Calculations on Ba$_3$Mn$_2$RuO$_9$ (C2/m) with r²SCAN+U yield a volume of 13.6 Å³ per atom.
With r²SCAN, we obtain for Pd$_5$ZnS (P4/mmm) a volume of 14.9 Å³ per atom.
In experiments on Tl (Im-3m), the volume is 29.25 Å³/atom (diffraction). With r²SCAN, we obtain for body-centered cubic Tl (non-spin-polarized) a volume of 30.0 Å³ per atom.
With r²SCAN, we obtain for SrZr3N4 (R-3m) a volume of 13.2 Å³ per atom.
With r²SCAN, we obtain for CrThN2 (P4/mmm) a volume of 13.2 Å³ per atom.
Calculations on Gd$_5$Te$_7$ (P-1) with r²SCAN yield a volume of 35.1 Å³ per atom.
With r²SCAN+rVV10, we obtain for Ca$_2$Er$_3$Te$_6$ (C2/m) a volume of 31.9 Å³ per atom.
With r²SCAN, we obtain for Ta$_2$Mo$_2$C$_3$ (R-3m) a volume of 11.8 Å³ per atom.
Calculations on Li$_4$Ca$_3$ (P-6m2) with vdW-DF-cx yield a volume of 31.2 Å³ per atom.
Calculations on SrPtZn$_4$ (P-6m2) with r²SCAN yield a volume of 18.3 Å³ per atom.
With r²SCAN+rVV10, we obtain for CeZr$_2$GeO$_8$ (I-42m) a volume of 11.7 Å³ per atom.
In experiments on ScPO4 (I41/amd), the volume is 10.43 Å³/atom (diffraction). Calculations on zircon-type ScPO$_4$ (I4$_1$/amd) with r²SCAN+rVV10 yield a volume of 10.4 Å³ per atom.
Calculations on Sr$_3$Zn$_2$Ga$_3$ (Cmcm) with r²SCAN yield a volume of 25.4 Å³ per atom.
Calculations on Pd$_3$CuGa$_4$ (R3) with r²SCAN yield a volume of 14.5 Å³ per atom.
Calculations on CuCo2(PO4)2 (P21/c) with r²SCAN+U yield a volume of 12.3 Å³ per atom.
With r²SCAN+rVV10, we obtain for CdAs$_2$ (I4$_1$22) a volume of 24.9 Å³ per atom.
Calculations on YHg$_2$Te (Cmcm) with r²SCAN+rVV10 yield a volume of 25.9 Å³ per atom.
With r²SCAN, we obtain for ScRh$_2$Sn$_2$ (P4/nmm) a volume of 20.0 Å³ per atom.
Calculations on NaInGeSe$_4$ (I-4) with r²SCAN yield a volume of 28.6 Å³ per atom.
Calculations on chalcopyrite BeSnP$_2$ with r²SCAN+rVV10 yield a volume of 19.7 Å³ per atom.
Calculations on CsPd$_2$O$_3$ (R-3m) with HSE yield a volume of 18.6 Å³ per atom.
With r²SCAN+rVV10, we obtain for Tb$_7$Cu$_3$Te$_{12}$ (P1) a volume of 30.7 Å³ per atom.
Calculations on Sc$_5$Bi$_4$Te (I4/m) with r²SCAN yield a volume of 26.8 Å³ per atom.
Calculations on Zr$_5$ZnSb$_3$ (P6$_3$/mcm) with r²SCAN yield a volume of 21.0 Å³ per atom.